Compound & Symmetry & System & Functional & Remark & Result & measured \\
\hline
Sn$_{3}$CuO$_{4}$ & Pmm2 & - & rVV10 & without LO-TO splitting & highest phonon wavenumber at q = 0 (without LO–TO splitting) 502 cm-1 & - \\
Mo$_{2}$V$_{4}$N$_{3}$ & C2 & - & r2SCAN meta-GGA & - & lowest ω$_{opt}$(Γ) (< 0 if imaginary) 147.5 cm-1 & - \\
VZr$_{3}$CN & Imm2 & - & DFT (PBEsol) & - & atomic volume 15.0 A^3/atom & - \\
OsScNaH$_{6}$ & F-43m & keeping the NaLaOsH$_{6}$ lattice & PBEsol+D3(BJ) & - & static relative permittivity 59.6 & - \\
NbPt & Pmma & +3.6% shear strain between [010] and [001] & rSCAN & - & average DOS within approximately ±0.2 eV of the Fermi level 0.855 states/eV per atom; average Fermi velocity 4.094 10⁵ m/s & - \\
Ta2Si & P-3m1 & - & DFT-LDA & - & calculated energy gap 0.00 eV & Ta2Si (I4/mcm): band gap 0 eV (metallic, no gap) \\
MnBaGe & P4/nmm & (100) in-plane biaxial strain of -2% & r2SCAN+rVV10 & doubtful: this method may have relaxed the cell to another structure than the given one & atomic volume 30.0 A^3/atom & unstrained MnBaGe (P4/nmm): volume 26.93 Å³/atom (diffraction) \\
Hf3ZrO8 & P-43m & - & r2SCAN meta-GGA & doubtful & orientationally averaged effective hole mass (harmonic average) 2.194 mₑ & - \\
V$_{3}$S$_{2}$ & I4/mmm & - & rev-vdW-DF2 & - & atomic volume 14.7 A^3/atom & - \\
Ca$_{3}$SrBa$_{2}$As$_{6}$ & R32 & - & optB88-vdW & - & G$_{Hill}$ 24.59 GPa; Young's modulus E in the Hill approximation 61.69 GPa; highest Gamma-point phonon wavenumber of the calculated cell 216.0 cm-1; BaCaAs$_{2}$–SrCaAs$_{2}$ mixing energy (P-6m2 endmembers as reference) 7.237 meV atom⁻¹; VRH Poisson's ratio 0.254; longitudinal wave velocity of the polycrystalline aggregate 4.242 km/s & - \\
cyclohexasulfur (elemental sulfur) & - & - & DFT-LDA & - & lowest ω$_{opt}$(Γ) (< 0 if imaginary) 117.1 cm-1 & - \\
Cd$_{2}$Si$_{2}$AsN$_{3}$ & C2 & - & MS-B86bl & doubtful: it includes the strain energy of another functional's geometry & CdSiAs$_{2}$–CdSiN$_{2}$ mixing energy (I-42d endmembers as reference) 115.0 meV atom⁻¹ & - \\
ordered Si$_{0.5}$Ge$_{0.25}$Sn$_{0.25}$ & Cm & - & r2SCAN meta-GGA & - & cell length a 5.706 Å; unit-cell parameter b 5.145 Å; c lattice constant 5.990 Å; mass density 5.277 g/cm^3; average nearest-neighbor distance 2.545 Å; conventional unit cell angle β 117.7 deg & - \\
Ti3TaN & Pm-3m & - & MACE-MPA-0 (machine-learned potential) & - & lowest ω$_{opt}$(Γ) (< 0 if imaginary) 97.88 cm-1 & - \\
SnGe$_{2}$ & I4$_{1}$/amd & - & DFT (PBEsol) & without LO-TO splitting & highest phonon wavenumber at q = 0 (without LO–TO splitting) 242 cm-1 & - \\
SnCoMnTi & F-43m & - & mBEEF & - & atomic volume 13.6 A^3/atom & - \\
L12 SnPd$_{3}$ & Pm-3m & (110) in-plane biaxial strain of +3% & DFT (PBEsol) & - & atomic volume 16.3 A^3/atom & unstrained SnPd3 (Pm-3m): volume 15.71 Å³/atom (diffraction) \\
ordered Sn$_{0.5}$Ge$_{0.25}$Si$_{0.25}$ & Pmm2 & -2.25% [010] uniaxial strain & GFN1-xTB (tight binding) & - & atomic volume 27.5 A^3/atom & - \\
Be$_{2}$RbF$_{5}$ & C2 & applied [010]–[100] shear of +4.5% & r2SCAN+D4 & - & strain energy per atom 1.836 meV atom⁻¹; shearing stress 0.949 GPa & - \\
SnGe$_{5}$ & Imm2 & - & PET-MAD-S 1.6 (machine-learned potential) & without LO-TO splitting & highest phonon wavenumber at q = 0 (without LO–TO splitting) 276 cm-1 & - \\
TlRb$_{3}$CsBr$_{5}$ & P1 & - & r2SCAN meta-GGA & - & average high-frequency dielectric constant 2.734; isotropically averaged refractive index n(λ → ∞) 1.654 & - \\
Ga$_{2}$Ca$_{2}$Se$_{5}$ & P-3m1 & - & r2SCAN+rVV10 & doubtful: it includes the strain energy of another functional's geometry & heat of formation -1.34 eV atom⁻¹ & - \\
SnPdLuLi & F-43m & - & DFT (PBEsol) & - & calculated energy gap 0.38 eV & - \\
CrAg3Te4 & P-43m & - & HSE06 hybrid DFT & - & average DOS within approximately ±0.2 eV of the Fermi level 0.376 states/eV per atom; spin polarisation near the Fermi level 71.29 %; G$_{Hill}$ 2.52 GPa; Young's modulus E in the Hill approximation 7.14 GPa; single-crystal elastic constant C11 22.90 GPa; single-crystal elastic constant C12 9.50 GPa & - \\
Mg$_{3}$Te$_{2}$Se & Immm & - & r2SCAN meta-GGA & - & atomic volume 24.4 A^3/atom & - \\
SnNi$_{2}$Ag & P4/mmm & - & DFT (PBEsol) & - & average DOS within approximately ±0.2 eV of the Fermi level 0.659 states/eV per atom; average Fermi velocity 3.619 10⁵ m/s; G$_{Hill}$ 45.32 GPa; Young's modulus E in the Hill approximation 124.0 GPa; single-crystal elastic constant C11 236.4 GPa; single-crystal elastic constant C12 86.67 GPa & - \\
MoW$_{2}$Nb$_{3}$ & P2/m & +0.75% [001] uniaxial strain & DFT (PBEsol) & - & average DOS within approximately ±0.2 eV of the Fermi level 0.595 states/eV per atom; strain energy per atom 0.691 meV atom⁻¹; σ$_{uniaxial}$ (tensile > 0) 1.681 GPa & - \\
LuTaS4 & P2/c & - & MACE-MPA-0 (machine-learned potential) & - & incompressibility 69 GPa & - \\
Zn$_{2}$PbTe$_{3}$ & Imm2 & keeping the HgZn$_{2}$Te$_{3}$ lattice & DD-r2SCANH & - & calculated energy gap 1.35 eV & - \\
MoFe2Al & Fm-3m & - & DFT (PBEsol) & not the ground state & net magnetic moment μ 0.20 μB/atom & - \\
Mg$_{3}$K$_{2}$SiP$_{4}$ & C222 & - & TASK & - & calculated energy gap 2.46 eV & - \\
SnZn & C2/m & - & r2SCAN meta-GGA & doubtful & average Fermi velocity 13.78 10⁵ m/s & - \\